Computed values

We ran GGA-PBEsol on rhombohedral CdIn2GeO6 [R-3] (using the CdIn2SnO6 cell parameters) and found that its theoretical band gap Eg is 0.36 eV. In the lab, LiF (Fm-3m) shows a band gap of 13.7 eV (single crystal, direct). We ran v2-sregTM on LiF and found that its theoretical band gap Eg is 9.38 eV. We ran r2SCAN+SOC on orthorhombic TaCo5 [Cmmm] and found that its theoretical band gap Eg is 0.00 eV. We ran HSE on rhombohedral ScHfP2 [R-3m] and found that its theoretical band gap Eg is 0.00 eV. When monoclinic Sn7C [Pm] (strained +1.8% in shear between [001] and [010]) is calculated with HSE, the theoretical band gap Eg is 0.00 eV. We ran DFT-LDA on tetragonal ordered MgSe0.5Te0.5 [I-42d] (pressure: 6 GPa) and found that its theoretical band gap Eg is 2.61 eV. When orthorhombic In2Al2N3P [Pmm2] is calculated with HSE, the theoretical band gap Eg is 0.00 eV. When rhombohedral MgHgSeTe [R3m] is calculated with DD-r2SCANH, the theoretical band gap Eg is 1.28 eV. In the lab, ZnO0.5S0.5 (alloy) shows a band gap of 2.6 eV (film). We ran GGA-PBEsol on orthorhombic Zn2OS [Pmmn] and found that its theoretical band gap Eg is 0.99 eV. We ran r²SCAN on Ca2N2H [C2/c] and found that its theoretical band gap Eg is 0.00 eV. We ran HSE on orthorhombic Ir2CuZn3 [Cmmm] (using the Ir2AuZn3 cell parameters) and found that its theoretical band gap Eg is 0.00 eV. When rhombohedral Mg2RuIn3 [R-3m] is calculated with HSE, the theoretical band gap Eg is 0.00 eV. Experimentally, unstrained InSb (cubic, F-43m) has a band gap of 0.18 eV (300 K). We ran GGA-PBEsol on InSb-IV [Cmcm] (-1.2% strain applied along the [100] axis) and found that its theoretical band gap Eg is 0.00 eV. When rhombohedral Zr2PtNiGe2 [R3m] is calculated with evGW0@r2SCAN, the theoretical band gap Eg is 1.30 eV. When rhombohedral Mg2Cd3S4Te [R3m] (using the Mg2Zn3S4Te cell parameters) is calculated with r2SCAN+SOC, the theoretical band gap Eg is 0.72 eV. We ran HSE on orthorhombic BaCaIr2Ge6 [Amm2] (pressure: 3 GPa) and found that its theoretical band gap Eg is 0.00 eV. We ran PBEsol+D3 on cubic SrGaH5 [F-43m] (using the BaGaH5 cell parameters) and found that its theoretical band gap Eg is 2.43 eV. In experiments on unstrained NbS2 (phase not stated), the band gap is 0 eV (a metal, no gap). We ran GFN1-xTB (tight binding) on 3R-NbS2 (+0.5% biaxial strain parallel to (0001)) (remark: doubtful: it relaxed to a cell whose proportions differ from the given one's by over 8%) and found that its theoretical band gap Eg is 0.00 eV. When CaZrPbO5 [P-1] (+1.2% uniaxial strain along [100]) is calculated with DD-RSH-CAM+SOC, the theoretical band gap Eg is 4.06 eV. When InGaAlN3 [P3m1] is calculated with r2SCANh, the theoretical band gap Eg is 1.86 eV. When rhombohedral CdHg2Zn2Te5 [R3m] is calculated with MS2 (remark: doubtful: the gap is so narrow that the bands may be crossed or inverted), the theoretical band gap Eg is 0.12 eV. Measurements on unstrained RbCu2VS4 (Ama2) find a band gap of 1.45 eV (optical measurement). When orthorhombic RbCu2VS4 [Ama2] (strained +6.75% in shear between [100] and [010]) is calculated with HSE, the theoretical band gap Eg is 2.18 eV. When monoclinic Sr3Ga2As4 [C2/c] is calculated with HSE, the theoretical band gap Eg is 1.35 eV. When trigonal BeZnSeTe [P3m1] is calculated with DD-RSH-CAM, the theoretical band gap Eg is 2.61 eV. We ran HSE on orthorhombic VMoN [Imma] (using the TiMoN cell parameters) and found that its theoretical band gap Eg is 0.00 eV. When Al3GaS4Se2 [Cm] (on the lattice of Al3InS4Se2) is calculated with RS-DDH, the theoretical band gap Eg is 3.72 eV. When rhombohedral Zr4CN3 [R-3m] is calculated with AM05, the theoretical band gap Eg is 0.00 eV. We ran RS-DDH on rhombohedral Li4BaP2 [R-3m] and found that its theoretical band gap Eg is 1.38 eV. When hexagonal Ca2AgCuAs2 [P-6m2] is calculated with HSE, the theoretical band gap Eg is 0.59 eV. As measured, BaTa2O6 (orthorhombic) has a band gap of 4.1 eV. When BaTa2O6 [Pbam] is calculated with HSE, the theoretical band gap Eg is 4.47 eV. We ran r²SCAN on tetragonal Sr3Sc2O5Te [P4/mmm] and found that its theoretical band gap Eg is 2.76 eV. We ran r²SCAN on In3AlP3Sb [Pmm2] (on the lattice of In3AlAs3Sb) and found that its theoretical band gap Eg is 0.50 eV.